Computed values

Q: What does DFT-PBEsol give for Ti2Mo5Co (Pmmm, #47) (uniaxial strain ∥ [100]: +1%)?
A: The net magnetic moment μ is 0.10 μB/atom.

Q: What does hybrid DFT (HSE06) give for cubic hafnium(IV) nitride (I-43d, #220) ((110) plane strained biaxially by -3%)?
A: The volume per atom is 10.4 A^3/atom.
Experimentally, unstrained Hf3N4 (I-43d) has a volume of 10.75 Å³/atom (diffraction).

Task: estimate the DFT (r2SCAN) result for Au2SnS2Se (Cmc2_1, #36).
Answer: calculated direct gap Eg,dir 1.688 eV

Q: What does DFT-PBEsol give for AlIn (Fdd2, #43)?
A: The calculated band gap Eg is 0.00 eV.

Q: What does DFT-PBEsol give for WCo7 (Fm-3m, #225) ((001) plane strained biaxially by -1%)?
A: The strain energy per atom is 1.860 meV atom⁻¹ and the direction-averaged in-plane stress σip (positive for tension) is -2.847 GPa.

Q: What does DFT-PBEsol give for BaPd3Ge (Imma)?
A: The volume per atom is 21.2 A^3/atom.

Task: estimate the DFT (r2SCAN) result for MgTaRuCu (P4_222, #93).
Answer: volume per atom 15.2 A^3/atom

Task: estimate the rVV10 result for CH7F5N6O2S (P-1, #2) (pressure: 1 GPa) (remark: without LO-TO splitting).
Answer: highest optical phonon frequency at Γ 3560 cm^-1

Q: What does DFT (r2SCAN) give for SbGa2NAs2 (Imm2, #44)?
A: The cell parameter a is 3.697 Å, the lattice constant b is 4.118 Å, the lattice constant c is 16.41 Å, the ρ is 5.651 g cm⁻³ and the ⟨dNN⟩ is 2.284 Å.

Q: What does hybrid DFT (HSE06) give for cubic perovskite potassium tantalate?
A: The calculated band gap Eg is 3.59 eV.
When it is measured, the band gap is 3.5 eV (perovskite, approximate).

Q: What does MEAM (force field) give for Co3Cu (P-6m2) (+0.8% biaxial strain in the (0001) plane)?
A: The volume per atom is 11.4 A^3/atom.

Task: estimate the PET-OMat-S (machine-learned potential) result for MgZn3Se4 (P3m1, #156).
Answer: C44 19.65 GPa, ν_VRH 0.304, polycrystalline longitudinal sound velocity 4.283 km/s, polycrystalline transverse sound velocity 2.271 km/s and Debye temperature from elastic constants 260.3 K